Within r²SCAN+SOC, orthorhombic Li2SrGeSe2S2 (space group #42) is found to have an effective mass of electrons of 0.42 m₀.
Ti2Mo2C3 (space group C2/m) (+0.75% biaxial strain in the (001) plane) was studied in PBEsol, where its minimum optical phonon frequency ω_min at the Γ point (imaginary modes negative) equals 187.4 cm-1.
Within r²SCAN+SOC, cubic MgZrCu4 (space group #216) is found to have a volume of 14.3 Å^3/atom.
Within LDA+U, rhombohedral NaCoF6 (space group #148) is found to have a magnetization M of 0.25 μB per atom.
monoclinic CdHg2ZnTe3S (space group #6) was studied in MACE-MPA-0 (machine-learned potential), where its polycrystalline transverse sound velocity equals 1.510 km/s and its Debye temperature derived from elastic moduli equals 158.0 K.
Within PBEsol, Fr2CaTe2 (space group Ibam) is found to have a B_0 of 14 GPa.
Within HSE06+D3(BJ), Zr3S5Se (space group Cm) is found to have a volume of 21.8 Å^3/atom.
Within PBEsol, monoclinic barium tungsten oxide (space group #11) is found to have a volume of 14.5 Å^3/atom.
tetragonal Y4RuNi3 (space group #123) was studied in r2SCAN, where its ΔH_f equals -0.35 eV per atom.
orthorhombic LiRhF4 (space group #65) (+2.4% uniaxial strain along [010]) was studied in r2SCAN, where its strain-induced change in total energy equals 0.932 meV per atom and its axial stress under uniaxial loading (tensile positive) equals 1.056 GPa.
monoclinic LaNi2B2 (space group #15) was studied in r²SCAN+rVV10, where its ΔH_f equals -0.48 eV per atom.
Within LDA, monoclinic digallium trisulfide (at 2 GPa) is found to have a volume of 19.7 Å^3/atom. Experiment gives Ga2S3 (Cc) at ambient pressure a volume of 21.34 Å³/atom (294 K, diffraction).
orthorhombic KTlInNbTe4 (space group #23) was studied in r2SCAN, where its minimum optical phonon frequency ω_min at the Γ point (imaginary modes negative) equals 21.71 cm-1.
Within r2SCAN, Ba3Ti2S6 (space group I4/mmm) is found to have a volume of 25.8 Å^3/atom.
L12 ZrRh3 (+3.6% biaxial strain in the (111) plane, other dimensions held) was studied in HSE06, where its D(E) averaged from about 0.2 eV below to about 0.2 eV above E_F equals 0.602 states/eV per atom, its average Fermi velocity equals 5.856 10⁵ m/s, its strain-induced change in total energy equals 61.81 meV per atom and its average in-plane normal stress (+ tensile, − compressive) equals 16.69 GPa.
monoclinic Cd3AsBr3 (space group #6) was studied in r2SCAN, where its orientationally averaged effective hole mass (harmonic average) equals 0.288 m₀.